First-principles data

GGA-PBE run on TiHfCN in P4/mmm, #123, +1% biaxial strain in the (001) plane finished: volume = 11.3 Å³/atom
HSE06@PBE run on YInGeSiO7 in P1, #1, +1% biaxial strain in the (001) plane finished: calculated smallest direct gap = 4.754 eV
GGA-PBEsol run on ordered In0.5Ga0.5N in P3m1, #156 finished: elastic constant C33 = 309.5 GPa, elastic constant C44 = 59.83 GPa
GGA-PBE run on Sc2GaN3 in C2/m, #12, -3% uniaxial strain along [100] (remark: doubtful) finished: mean electron mass = 0.36 m_e
GGA-PBEsol run on LaYH6O6 in P-6, #174, on the lattice of YInH6O6 finished: calculated smallest direct gap = 3.909 eV
GGA-PBEsol run on GaSc3O6 in R3, #146, +1% biaxial strain in the (0001) plane, other dimensions held finished: energy relative to the unstrained cell = 2.991 meV/atom, mean in-plane stress, positive in tension = 4.698 GPa
HSE06@PBE run on ordered RuGe0.5Si0.5 in P2_1, #4, +1.6% uniaxial strain along [001], other dimensions held (remark: doubtful: the gap is so narrow that the bands may be crossed or inverted) finished: calculated smallest direct gap = 0.307 eV; vs experiment: unstrained RuGe0.5Si0.5 (alloy, P213): band gap 0.2 eV (electrical transport)
AM05 run on CoCuSi4 in R-3m, #166, at 8 GPa finished: density of states within about 0.2 eV of the Fermi level = 0.262 states/eV per atom
vdW-DF-C09 run on MoP2 in C2/m, #12 finished: density of states within about 0.2 eV of the Fermi level = 0.217 states/eV per atom
PBEsol+U run on KBiZr2O6 in C2/m finished: mean electron mass = 1.23 m_e
PBE+U run on EuAuIn4Ga in Pnma, #62 finished: energy of formation = -0.30 eV/atom
GGA-PBEsol run on B7N6P in I-4m2, #119, +1.5% biaxial strain in the (001) plane finished: lattice constant a = 2.676 Å, lattice constant c = 26.17 Å, density = 3.380 g/cm³, mean distance to the nearest neighbour = 1.617 Å, shortest distance from B to its first shell of neighbours = 1.594 Å, longest distance from B to its first shell of neighbours = 1.602 Å
PBE0@PBE run on InGaSeTe, sheet, -1.2% biaxial strain in its plane finished: calculated band gap = 1.75 eV
r²SCAN run on InAlPAs in P3m1, #156 finished: lattice constant a = 4.082 Å, lattice constant c = 20.19 Å, density = 4.236 g/cm³, mean distance to the nearest neighbour = 2.468 Å
GGA-PBEsol run on TaSe2, two-dimensional structure, +2% uniaxial strain in its plane, at right angles to a shortest lattice vector finished: lowest optical phonon at the zone centre (negative if imaginary) = 133.3 cm⁻¹
rev-vdW-DF2 run on HfNb3S8 in P2/m, #10 finished: density of states within about 0.4 eV of the Fermi level = 0.454 states/eV per atom